First-principles data

| crystal | symmetry | system | theory | volume [Å³ per atom] | measured |
|---|---|---|---|---|---|
| Ti2Mn2Pd2AlGe | P-4m2 | - | r2SCAN | 13.6 | - |
| PuRu₃B₂ | No. 191 | - | MACE-MPA-0 (machine-learned potential) | 13.4 | - |
| zinc-blende GaN | - | -1.6% uniaxial strain along [110] | PBEsol | 11.3 | unstrained GaN (P63mc): volume = 11.52 Å³/atom (diffraction) |
| NbZr₂C₂ | No. 71 | - | HSE06 | 14.5 | - |
| CuNbMo₁₄ | No. 65 | at 8 GPa | PBEsol | 14.9 | - |
| SnZn₇S₇Se | No. 156 | - | PET-MAD-S 1.6 (machine-learned potential) | 21.1 | - |
| PdAu2Zn2 | R-3m | - | PBEsol | 15.1 | - |
| LiO₂I | No. 138 | - | SevenNet-l3i5+D3(BJ) (machine-learned potential) | 14.3 | - |
| Zr₄BN₃ | No. 221 | at 4 GPa | r2SCAN | 12.4 | - |
| Hf3VS4Se4 | P-3m1 | - | r2SCAN+D3(BJ) | 22.6 | - |
| ordered Cd₀.₂₅Hg₀.₂₅Zn₀.₅S | No. 5 | - | r2SCAN | 22.4 | - |
| ordered Rb₂Zr₀.₅Ti₀.₅As₂ | No. 23 | - | r2SCAN | 35.7 | - |
| ordered LiVSe₁.₅S₀.₅ | No. 156 | - | PBEsol | 15.9 | - |
| Nb₂MoIr | No. 225 | - | HSE06 | 16.1 | - |
| Zr₃GeO₈ | No. 121 | +1.6% uniaxial strain along [001] | HSE06 | 11.0 | unstrained Zr3GeO8 (I-42m): volume = 10.91 Å³/atom (diffraction) |
| C6H4BrNO | P21 | at 2 GPa | r2SCAN+D4 | 10.4 | C6H4BrNO (P21) at ambient pressure: volume = 11.84 Å³/atom (100 K, diffraction) |